DFT results

Task: estimate the r2SCAN result for orthorhombic Ag2SO4 [Fddd] (-3% biaxial strain in the (100) plane).
Answer: largest S–ligand distance in the first coordination shell 1.482 Å and out-of-plane strain normal to (100) 5.399 %

Q: What does PBEsol give for Li3Al2Bi2 [C2/m] (+2% biaxial strain in the (010) plane)?
A: The cell volume per atom is 23.6 Å³ per atom.

Q: What does PBE give for PZT 50/50 [Pmm2, No. 25]?
A: The cell volume per atom is 14.3 Å³ per atom.

Task: estimate the PBEsol result for Cd5S2Se2Te [I-4m2, No. 119] (+0.75% biaxial strain in the (100) plane).
Answer: theoretical bandgap 0.35 eV

Q: What does optB88-vdW give for Ba2ZrHfO6 [Fm-3m, No. 225] (remark: doubtful: it includes the strain energy of another functional's geometry)?
A: The formation energy per atom is -3.85 eV/atom.

Task: estimate the PBE result for LiNbO3-type manganese metastannate.
Answer: cell volume per atom 12.3 Å³ per atom
Measurements on MnSnO3 (R-3) find a volume of 12.02 Å³/atom (diffraction).

Q: What does PBE give for rutile-type manganese difluoride?
A: The largest on-site spin moment is 4.419 Bohr magnetons.
When it is measured, the ordered moment is 5 μB (rutile, for Mn).

Task: estimate the PBE result for Sn5S3Se2 [Imm2].
Answer: cell volume per atom 26.4 Å³ per atom

Q: What does r2SCAN give for HfPtSe2Te2 [P2/m, No. 10]?
A: The formation energy per atom is -0.72 eV/atom.

Q: What does PBEsol give for ordered SnS0.75Se0.25 [Cmmm, No. 65]?
A: The formation energy per atom is -0.45 eV/atom.

Q: What does PBEsol give for KCu3O2 [R-3m, No. 166]?
A: The formation energy per atom is -0.61 eV/atom.

Task: estimate the PBEsol result for MnFePd3Ni3 [Pmmm] (at 4.5 GPa).
Answer: electronic DOS in a window of about ±0.2 eV centered on the Fermi energy 0.675 states/eV per atom, spin polarization around the Fermi energy -35.78 % and largest on-site spin moment 3.580 Bohr magnetons